First-principles data

Formula, Space group, Case, experimental value, Functional, Remark, Result
delafossite CuRhO2, "R-3m, rhombohedral", "(10-10) surface, 5.3 Å thick", -, PBEsol, -, surface energy 1.67 J m-2
Pb6Zr3Ti3O16Cl2, Cm, middle pair, -, HSE06, -, calculated max. energy gap near EF 1.979 eV; calculated HOMO-LUMO gap 0.662 eV; net spin magnetic moment per cell 0.000 μB; max. atomic spin moment ms 0.826 μB
ScCuS2, "P3m1, trigonal", "V_{Cu}[0] defect, 36-atom supercell, elemental reference states", -, PW91, doubtful: it includes the strain energy of another functional's geometry, formation energy 0.51 eV
PdSn4, "Ccce, orthorhombic", "(001) surface, 9.8 Å thick", -, PBE, -, workfunction 4.27 eV
TaNbSb2, "Imm2, orthorhombic", -, -, PBEsol, -, V/N 20.7 Å3/atom
SnGeO4, "I-4m2, tetragonal", -, -, r2SCAN, -, unit-cell parameter a 3.863 Å; cell length c 9.688 Å
In4AlP3As2, R3m, -, -, LDA, -, shear sound speed (polycrystalline) 2.613 km s⁻¹; Debye temperature from elastic constants 297.6 K
ThTi2O6, C2/m, "(010) surface, 7.6 Å film", -, HSE06, -, valence band maximum below the vacuum level 7.42 eV
PtNiAl2, "I4/mmm, tetragonal", "(100) surface, 8.3 Å thick", -, PBEsol, -, "near-Fermi-level density of states (DOS, window half-width ≈ 0.2 eV) 0.369 states/eV per atom"
TiCoNi2Al2, "Amm2, orthorhombic", -, -, LDA, -, "near-Fermi-level density of states (DOS, window half-width ≈ 0.2 eV) 0.624 states/eV per atom"
SiO2, Cc, "(010) surface, 13.1 Å film", "SiO2 (amorphous, fused silica): mean surface energy 0.3 J/m² (approximate, solid-vapour)", Vashishta (force field), -, surface energy 0.21 J m-2
W2S3Se, "Pmm2, orthorhombic", -, -, PBE+D3(BJ), -, unit-cell parameter a 3.185 Å; b 12.34 Å; cell length c 5.511 Å
germanium disulfide, "C2/m, monoclinic", "Bi_{Ge} defect, 1-in-12 replacement", undoped GeS2 (amorphous): optical gap 3.15 eV, LDA, -, calculated max. energy gap near EF 1.205 eV; calculated HOMO-LUMO gap 0.030 eV
Al2AsSb, "R3m, rhombohedral", "O_{i}[0] defect, 28-atom supercell, elemental reference states", -, LDA, doubtful: it includes the strain energy of another functional's geometry, formation energy -2.40 eV
Sn2Si3, R3m, -, -, r2SCAN, -, "near-Fermi-level density of states (DOS, window half-width ≈ 0.4 eV) 0.103 states/eV per atom"
Hf3C2N, "I4/mmm, tetragonal", -, -, PBEsol, -, "near-Fermi-level density of states (DOS, window half-width ≈ 0.2 eV) 0.196 states/eV per atom; G_Hill 205.7 GPa; modulus of elasticity (Hill average) 491.5 GPa; elastic stiffness constant C11 530.5 GPa; elastic stiffness constant C12 163.5 GPa; elastic stiffness constant C13 110.9 GPa"
Co, Fm-3m, "(110) surface, 8.7 Å film", -, PBE, -, "near-Fermi-level density of states (DOS, window half-width ≈ 0.2 eV) 1.167 states/eV per atom; degree of spin polarisation around EF -73.02 %; max. atomic spin moment ms 1.849 μB"
WTaS3Se, "P3m1, trigonal", "V_{W}[0] defect, supercell of 24 atoms", -, r2SCAN+D3(BJ), -, "near-Fermi-level density of states (DOS, window half-width ≈ 0.4 eV) 0.573 states/eV per atom"
CaZn2Ge2, P4/nmm, "(100) surface, 8.5 Å film", -, PET-OMAD-S (machine-learned potential), -, surface energy 0.77 J m-2
r-boron nitride, "R3m, rhombohedral", "free-standing 2D crystal, 4-layer", -, rev-vdW-DF2, doubtful, valence band maximum below the vacuum level 6.04 eV
Mg4PBr5, "P-62m, hexagonal", "(10-10) surface, 13.6 Å thick", -, revPBE+D3(BJ), -, valence band maximum below the vacuum level 5.85 eV
Mn2ZnAl, "P4/mmm, tetragonal", "(110) surface, 3.8 Å thick", -, PBEsol, -, magnetic moment 1.68 Bohr magnetons per atom
LiNi2Tl, "P6_3/mmc, hexagonal", "Cd_{Li} defect, 1-in-6 replacement", -, PBEsol, -, substitution energy E_sub 0.38 eV
rock-salt rubidium hydride, "Fm-3m, cubic", -, volume 27.50 Å³/atom (diffraction), PET-OMAD-S (machine-learned potential), -, V/N 26.1 Å3/atom
CdZnSeTe, "R3m, rhombohedral", "Se_{Te}[0] defect, 28-atom supercell, elemental reference states", -, PET-OMat-S+D3(BJ) (machine-learned potential), -, formation energy -0.38 eV
rutile tin dioxide, -, "(001) surface, 4.9 Å thick", -, optB86b-vdW, doubtful: it includes the strain energy of another functional's geometry, surface energy 2.31 J m-2
TlYS2, "R-3m, rhombohedral", "(11-20) surface, 7.9 Å thick", -, PBEsol, -, surface energy 0.69 J m-2
SrLuCuS3, Cmcm, "neutral Cu vacancy, 36-atom cell", -, PBEsol, -, average nearest-neighbor outward relaxation at the defect site 0.067 Å; maximum displacement of a host atom from its unrelaxed position 0.072 Å
Ta2Mo2AsP3, "Cm, monoclinic", "V_{Mo}[0] defect (site 1 of 2), supercell of 24 atoms", -, r2SCAN, -, "near-Fermi-level density of states (DOS, window half-width ≈ 0.4 eV) 0.323 states/eV per atom"
Ca2Be4As3P, "P1, triclinic", "P_{As}[0] defect (site 3 of 3), 50-atom supercell, elemental reference states", -, PBE+D3, doubtful: it includes the strain energy of another functional's geometry, formation energy -0.29 eV
Be10HfZr, "P6/mmm, hexagonal", -, -, PBEsol, -, "near-Fermi-level density of states (DOS, window half-width ≈ 0.4 eV) 0.247 states/eV per atom"
A15 niobium-germanium, -, "W_{Nb} defect, 1-in-24 replacement", -, PBE, doubtful, "near-Fermi-level density of states (DOS, window half-width ≈ 0.4 eV) 0.975 states/eV per atom"